We ran RS-DDH on rhombohedral Li2TeI6 [R-3] and found that its calculated band gap is 3.03 eV.
When Sc2ZrTiIn2 [P-3m1] is calculated with HSE06, the calculated band gap is 0.00 eV.
We ran vdW-DF-C09 on orthorhombic Ba2Ga3Sn [Pmm2] and found that its calculated band gap is 0.00 eV.
When tetragonal CrMoNi8 [P4/m] is calculated with LDA, the calculated band gap is 0.00 eV.
When tetragonal Ba4AsBiO [I4mm] (in the Ba4SbBiO lattice) is calculated with HSE06, the calculated band gap is 1.22 eV.
We ran HSE06 on ZrHf2S2Se4 [C2] and found that its calculated band gap is 1.22 eV.
We ran DD-RSH-CAM+SOC on bismuthinite (bismuth sulfide) [Pnma] (-2.4% uniaxial deformation along [001]) and found that its calculated band gap is 1.37 eV. In experiments on unstrained Bi2S3 (Pnma), the band gap is 1.3 eV (direct).
When cubic HfRuAl2 [F-43m] is calculated with r²SCAN, the calculated band gap is 0.26 eV.
When CuSn2GaO4 [C2/m] (+3% uniaxial strain along [001]) is calculated with HSE12s, the calculated band gap is 2.04 eV.
When orthorhombic zinc gallate [Cmcm] is calculated with LMBJ, the calculated band gap is 4.01 eV.
We ran HSE06 on monoclinic Mg3Te2S [Cc] and found that its calculated band gap is 3.17 eV.
We ran HSE06 on cubic MnCoNiSn [F-43m] (in the MnCoNiAl lattice) and found that its calculated band gap is 0.00 eV.
We ran HSE06 on MoRu [Pm-3m] (on the lattice of VRu) and found that its calculated band gap is 0.00 eV. In experiments on unstrained Mo0.5Ru0.5 (alloy), the band gap is 0 eV (a metal, no gap).
We ran RS-DDH on trigonal RbScS2 [P-3m1] and found that its calculated band gap is 3.12 eV.
We ran HISS on hexagonal ZrAuIn [P6_3/mmc] and found that its calculated band gap is 0.00 eV.
We ran optB86b-vdW on tetragonal FeAgO4 [I-4] and found that its calculated band gap is 0.00 eV.
When rhombohedral ordered Sn0.4Si0.1Ge0.5 [R3m] is calculated with HSE06, the calculated band gap is 0.00 eV.
When Ti2SiPTe2 [P-4m2] (on the lattice of Hf2SiPTe2) is calculated with SCAN, the calculated band gap is 0.00 eV.
We ran HSE06 on rhombohedral Ge2BiSbSe5 [R3m] and found that its calculated band gap is 0.29 eV.
We ran PBEsol on tetragonal Cs2GeCl5I [I4mm] (+1.5% (110) biaxial strain, out-of-plane dimension fixed) and found that its calculated band gap is 1.13 eV.
We ran PBEsol on tetragonal Nb2PtPd [I4/mmm] and found that its calculated band gap is 0.00 eV.
We ran PBEsol on tetragonal LaFe2In2B [P4/mmm] and found that its calculated band gap is 0.00 eV.
We ran rVV10 on hexagonal boron nitride [P-6m2] (uniaxial [0001] strain of +1.5%, laterally clamped) and found that its calculated band gap is 4.30 eV. Measurements on unstrained BN (P-6m2) find an optical gap of 6.04 eV (deep-UV cryogenic micro-photoluminescence of the exciton).
When trigonal VMoAs2 [P-3m1] (in the VMoP2 lattice) is calculated with PBEsol, the calculated band gap is 0.00 eV.